Simulation summary

Q: What does HSE06@PBE give for CaMgF4 in Cmc2_1 (at 4 GPa)?
A: The calculated Eg^dir is 9.130 eV.

Q: What does PBEsol give for Cd2InVO6 in C2/m (uniaxial [001] strain of -1%)?
A: The calculated Eg^dir is 1.224 eV.

Task: estimate the HSE06+D3(BJ) result for LiTaO3 in R-3c.
Answer: calculated Eg^dir 4.874 eV
In the lab, LiTaO3 (R3c) shows a smallest direct gap of 4.9 eV (298 K).

Q: What does B3LYP give for B1 CaS (uniaxial [001] strain of +1%)?
A: The calculated Eg^dir is 4.789 eV.
In the lab, unstrained CaS (Fm-3m) shows a smallest direct gap of 5.3 eV.

Task: estimate the GW (G₀W₀@PBE) result for Sr2TiSnO6 in Pmm2.
Answer: calculated Eg^dir 4.477 eV

Q: What does HSE06@PBE give for ordered RuGe0.25Si0.75 in R3 ((0001) plane strained biaxially by +2%, remaining dimensions unchanged) (remark: doubtful: the step to a band edge, which was taken from another method's bands, may not hold here)?
A: The calculated Eg^dir is 0.356 eV.

Task: estimate the PBE0 result for TiSiC2 in P3m1 (-1% biaxial strain in the (0001) plane).
Answer: calculated Eg^dir 2.327 eV

Q: What does HSE06@PBE give for BaSrF4 in P4/mmm?
A: The calculated Eg^dir is 8.716 eV.

Task: estimate the PW91 result for Ga2S3 in Imm2.
Answer: calculated Eg^dir 1.699 eV
In the lab, Ga2S3 (Cc) shows a band gap of 3.2 eV.

Task: estimate the HSE06@PBE result for SnHfSiO6 in P2 (+2% (001) biaxial strain).
Answer: calculated Eg^dir 4.968 eV

Q: What does SCAN give for ordered Al1.5Ga0.5O3 in R3 (at 8 GPa)?
A: The calculated Eg^dir is 6.150 eV.
In the lab, Al1.5Ga0.5O3 (alloy, R-3c) shows a band gap of 7.88 eV (film, XPS energy-loss onset).

Task: estimate the PBEsol+D3 result for Al2InN3 in P-3m1 (-2% biaxial strain in the (0001) plane).
Answer: calculated Eg^dir 2.742 eV

Q: What does HSE06@PBE give for La2PbHfO6 in R-3 (at 3 GPa)?
A: The calculated Eg^dir is 3.639 eV.

Q: What does LDA give for a sheet of WSSe?
A: The calculated Eg^dir is 1.637 eV.

Task: estimate the PBE+D3(BJ) result for GaAl2N3 in Cm (-3.6% uniaxial strain along [100]).
Answer: calculated Eg^dir 3.244 eV
In the lab, GaAl2N3 (alloy, P63mc) shows a band gap of 4.87 eV (film, optical transmittance and reflectance).

Q: What does r²SCAN give for NbN in I41md?
A: The calculated Eg^dir is 0.770 eV.

Q: What does optB88-vdW give for tetragonal perovskite SrZrO3?
A: The calculated Eg^dir is 3.884 eV.

Q: What does HSE06 give for ScAlSi2O7 in C2 (-1.5% (100) biaxial strain)?
A: The calculated Eg^dir is 6.549 eV.

Task: estimate the PBE0@PBE result for β-Ge3N4 in P63/m (-1% biaxial strain in the (0001) plane).
Answer: calculated Eg^dir 4.234 eV

Q: What does HSE06@PBE give for In4Ga2P3As3 in Cm (-1% (001) biaxial strain)?
A: The calculated Eg^dir is 1.016 eV.

Q: What does PBEsol give for Ca5As3H in P6_3/mcm (-2% (0001) biaxial strain)?
A: The calculated Eg^dir is 0.501 eV.

Q: What does PBE0@PBE give for Zn4SiGe3N8 in P1?
A: The calculated Eg^dir is 4.136 eV.

Task: estimate the HSE06@PBE result for ordered WS1.75Se0.25 in Pm ((001) plane strained biaxially by -2.4%, remaining dimensions unchanged).
Answer: calculated Eg^dir 1.660 eV

Task: estimate the HSE06+D3(BJ) result for rhombohedral LaAlO3 in R-3c (+3% uniaxial strain along [0001]).
Answer: calculated Eg^dir 5.473 eV
Measurements on unstrained LaAlO3 (R-3c) find a band gap of 5.6 eV (single crystal, optical measurement).

Task: estimate the LAK result for HgZn7S6Te2 in P3m1.
Answer: calculated Eg^dir 0.688 eV

Q: What does GW (G₀W₀@PBE) give for HfPtS2Se2 in Pm (uniaxial [010] strain of -1%)?
A: The calculated Eg^dir is 1.303 eV.

Q: What does HSE06@PBE give for ordered In0.5Al0.5N in Cm (+3.6% [010] uniaxial strain, lateral dimensions fixed)?
A: The calculated Eg^dir is 2.085 eV.
In the lab, In0.5Al0.5N (alloy, wurtzite, P63mc) shows an optical gap of 2.56 eV (film, sputtered on sapphire, degenerate n-type 10^20-10^21 cm-3, Burstein-Moss shifted).

Task: estimate the r²SCAN+rVV10 result for InAlGa2N3P in Pm ((001) plane strained biaxially by -3%, remaining dimensions unchanged) (remark: doubtful: the gap is so narrow that the bands may be crossed or inverted).
Answer: calculated Eg^dir 0.089 eV

Q: What does PBE0@PBE give for Li8SnO6 in P6_3cm?
A: The calculated Eg^dir is 5.025 eV.

Q: What does HSE06 give for Pb2TiSnO6 in P4/mmm (at 15 GPa)?
A: The calculated Eg^dir is 2.935 eV.

Task: estimate the PBE result for YSc2AlN4 in P2/m (uniaxial [010] strain of -4.5%) (remark: doubtful: the gap is so narrow that the bands may be crossed or inverted).
Answer: calculated Eg^dir 0.091 eV

Q: What does HSE06@PBE give for InCl in Cmcm (uniaxial [010] strain of -2.4%)?
A: The calculated Eg^dir is 1.529 eV.